DFT results

SrHfPd2Al [I-4m2] / MACE-MPA-0 (machine-learned potential) / formation energy: -0.63 eV atom⁻¹
MgCdSnS3 [P3m1], +0.5% biaxial strain in the (11-20) plane / r2SCAN+D3(BJ) / volume per atom: 20.7 Å^3/atom
Cs2RbWF6 [Fm-3m] / r2SCAN+D3(BJ) / N(E) within ~0.2 eV of EF: 1.629 states/eV per atom
Hf3TaO [Pm-3m] / r²SCAN (remark: without LO-TO splitting) / highest optical phonon frequency at Γ: 480 1/cm
Hf2TaC2 [R-3m] / GGA-PBEsol / density: 13.53 g/cc / mean nearest-neighbour distance: 2.230 Å / lattice parameter a: 3.210 Å / lattice constant c: 23.18 Å / mean bond length between the Ta site and its 6 nearest neighbours: 2.252 Å
PtAlSn [F-43m] / LDA / formation energy: -0.70 eV atom⁻¹
Y4SbS3 [I4/mmm] / r²SCAN / volume per atom: 23.5 Å^3/atom
Sr2CoIrIn4 [Amm2] / r²SCAN / density: 7.701 g/cc / mean nearest-neighbour distance: 2.799 Å / lattice parameter a: 7.818 Å / lattice constant b: 4.374 Å / lattice constant c: 11.17 Å / mean nearest-neighbour (NN) distance of iridium for a coordination number of 9: 2.930 Å
BN (boron nitride) [P-6m2] / rVV10 / ΔE (vs. P63/mmc phase): -0.24 meV atom⁻¹
Bi4Te4SeS [P2/m] / SCAN+rVV10 / formation energy: -0.23 eV atom⁻¹
Pt4Rh6LiAu [I4/mmm] / r²SCAN / incompressibility: 222 GPa
Pd7Pb [I4/mmm] / GFN1-xTB (tight binding) / c44: 44.71 GPa / νH: 0.402 / isotropic aggregate VP: 3.889 km/s / transverse elastic wave velocity in the polycrystal: 1.576 km/s / elastic-constant Debye temperature TD: 209.3 K
Heusler MgNi2In [Fm-3m] / r²SCAN (remark: without LO-TO splitting) / highest optical phonon frequency at Γ: 288 1/cm
MgZrIrAl [F-43m], cell parameters taken from MgZrIrIn / HSE06 (remark: without LO-TO splitting) / highest optical phonon frequency at Γ: 305 1/cm
Pt5Ga [C2/m] / MACE-MPA-0 (machine-learned potential) / volume per atom: 15.4 Å^3/atom
Ag3SbO4 [P-43n], +2% uniaxial strain along [110] / LAK / calculated band-gap energy: 0.00 eV
monoclinic copper germanium sulfide, uniaxially strained by -0.8% along [001] / GGA-PBEsol (remark: doubtful: the gap is so narrow that the bands may be crossed or inverted) / calculated direct band gap: 0.143 eV; vs measured: unstrained Cu2GeS3 (Cc): band gap = 1.59 eV (exciton photoluminescence)
V5Mo2 [R-3m], cell parameters taken from Nb5Mo2 / r²SCAN / N(E) within ~0.2 eV of EF: 1.435 states/eV per atom
Sc4O4IBr3 [Cm] / HSE06+D3(BJ) / largest normal-mode wavenumber at the simulation cell's Brillouin-zone center: 621.1 1/cm
LuCuO2 [P63/mmc] / LDA / orientationally averaged effective hole mass (harmonic average): 1.317 m_e / shear modulus (VRH average): 37.26 GPa / isotropic Young's modulus in the Voigt–Reuss–Hill (VRH) scheme: 103.1 GPa / c11: 210.9 GPa / c12: 77.22 GPa
TiGeO4 [Cmmm], uniaxially strained by -1.5% along [001] / PBEsol+U / calculated band-gap energy: 1.55 eV
Pt6SnSb [Fm-3m] / GGA-PBEsol / νH: 0.394 / isotropic aggregate VP: 4.009 km/s / transverse elastic wave velocity in the polycrystal: 1.674 km/s / elastic-constant Debye temperature TD: 222.7 K
RbKTl2Ag4Te4 [C2/m] / HISS / electron effective mass m*: 0.13 m_e
CoIrGe2 [Pmn21], uniaxially strained by -2% along [010] / MS-PBEl / N(E) within ~0.2 eV of EF: 0.678 states/eV per atom